First-principles data

- NaC$_{3}$ (P$\bar{3}$m1): r2SCAN+rVV10, Reuss's bound at 300 K Reuss bulk modulus at 300 K by r2SCAN 25.2 GPa
- SmTm₉Bi₂Pt₂Sn₇Ge₂SiO₄₂ (C2/m): r2SCAN, Reuss's bound at 300 K Reuss bulk modulus at 300 K by r2SCAN 190.7 GPa
- beta-TaON (P21/c): r2SCAN, Reuss's bound at 300 K Reuss bulk modulus at 300 K by r2SCAN 281.7 GPa
- ZnMg$_{2}$Dy (F$\bar{4}$3m): r2SCAN, Reuss's bound at 300 K Reuss bulk modulus at 300 K by r2SCAN 49.5 GPa
- HfPt$_{2}$O$_{6}$ (P$\bar{3}$1m): r2SCAN, Reuss's bound at 300 K Reuss bulk modulus at 300 K by r2SCAN 213.2 GPa
- TiRhSbO$_{6}$ (P4$_{2}$nm): r2SCAN, Reuss's bound at 300 K Reuss bulk modulus at 300 K by r2SCAN 218.8 GPa
- α-MnSe (Fm-3m): r2SCAN, Reuss's bound at 300 K Reuss bulk modulus at 300 K by r2SCAN 68.7 GPa
- BeHf$_{2}$GeTe (P$\bar{6}$m2): r2SCAN+rVV10, Reuss's bound at 300 K Reuss bulk modulus at 300 K by r2SCAN 120.8 GPa
- Mg$_{9}$Sr$_{8}$Na$_{7}$ (P$\bar{3}$m1): r2SCAN, Reuss's bound at 300 K Reuss bulk modulus at 300 K by r2SCAN 13.7 GPa
- BeO (F-43m): r2SCAN, Reuss's bound at 300 K Reuss bulk modulus at 300 K by r2SCAN 214.8 GPa; vs observed: BeO (P63mc): bulk modulus 220.1 GPa (298 K, isothermal)
- CoMn3N4 (C2/m): r2SCAN, Reuss's bound at 300 K Reuss bulk modulus at 300 K by r2SCAN 226.8 GPa
- Nd2Zn6PbGe2 (Amm2): r2SCAN, Reuss's bound at 300 K Reuss bulk modulus at 300 K by r2SCAN 71.6 GPa
- In$_{8}$Ag$_{6}$Cu$_{3}$Eu$_{2}$ (R$\bar{3}$m): r2SCAN, Reuss's bound at 300 K Reuss bulk modulus at 300 K by r2SCAN 67.9 GPa
- ScHfCo4 (F-43m): r2SCAN, Reuss's bound at 300 K Reuss bulk modulus at 300 K by r2SCAN 152.6 GPa
- CoYC (P4$_{2}$/mmc): r2SCAN, Reuss's bound at 300 K Reuss bulk modulus at 300 K by r2SCAN 129.3 GPa
- SeO2 (P42/mbc): r2SCAN+rVV10, Reuss's bound at 300 K Reuss bulk modulus at 300 K by r2SCAN 23.5 GPa
- Ni$_{2}$MnGe$_{3}$ (Pnma): r2SCAN, Reuss's bound at 300 K Reuss bulk modulus at 300 K by r2SCAN 107.3 GPa
- NbLaO$_{4}$ (P2/c): r2SCAN, Reuss's bound at 300 K Reuss bulk modulus at 300 K by r2SCAN 133.6 GPa; vs observed: NbLaO4 (C2/c): bulk modulus 111 GPa (high-pressure study to 3.3 GPa)
- Na5Nd4Ge4O16F (I-4): r2SCAN, Reuss's bound at 300 K Reuss bulk modulus at 300 K by r2SCAN 87.5 GPa
- VYO$_{4}$ (I4$_{1}$/amd): r2SCAN, Reuss's bound at 300 K Reuss bulk modulus at 300 K by r2SCAN 133.1 GPa; vs observed: bulk modulus 138 GPa
- cubic Laves phase Co$_{2}$Y (Fd$\bar{3}$m): r2SCAN, Reuss's bound at 300 K Reuss bulk modulus at 300 K by r2SCAN 107.3 GPa
- HfPtO$_{4}$ (P2/m): r2SCAN, Reuss's bound at 300 K Reuss bulk modulus at 300 K by r2SCAN 220.3 GPa
- In$_{8}$Zn$_{3}$Ag$_{6}$Eu$_{2}$ (R$\bar{3}$m): r2SCAN, Reuss's bound at 300 K Reuss bulk modulus at 300 K by r2SCAN 59.5 GPa
- LiPN$_{2}$ (I$\bar{4}$2d): r2SCAN, Reuss's bound at 300 K Reuss bulk modulus at 300 K by r2SCAN 137.5 GPa
- Ni$_{6}$NbTa (P4/mmm): r2SCAN, Reuss's bound at 300 K Reuss bulk modulus at 300 K by r2SCAN 227.3 GPa
- Ir$_{6}$CaSi$_{4}$ (P$\bar{6}$m2): r2SCAN, Reuss's bound at 300 K Reuss bulk modulus at 300 K by r2SCAN 239.0 GPa
- GeP$_{3}$ (R$\bar{3}$m): r2SCAN+rVV10, Reuss's bound at 300 K Reuss bulk modulus at 300 K by r2SCAN 45.7 GPa
- Li3Ag2F4 (R-3m): r2SCAN, Reuss's bound at 300 K Reuss bulk modulus at 300 K by r2SCAN 72.4 GPa
- IrCaSi$_{3}$ (I4mm): r2SCAN, Reuss's bound at 300 K Reuss bulk modulus at 300 K by r2SCAN 111.8 GPa
- Be$_{2}$GeO$_{4}$ (Pnma): r2SCAN, Reuss's bound at 300 K Reuss bulk modulus at 300 K by r2SCAN 117.1 GPa
- GaScZnS$_{4}$ (I$\bar{4}$): r2SCAN, Reuss's bound at 300 K Reuss bulk modulus at 300 K by r2SCAN 42.3 GPa
- ε-Cu3Sn (Pmmn): r2SCAN, Reuss's bound at 300 K Reuss bulk modulus at 300 K by r2SCAN 111.9 GPa; vs observed: bulk modulus 113.8 GPa (ultrasonic pulse-echo)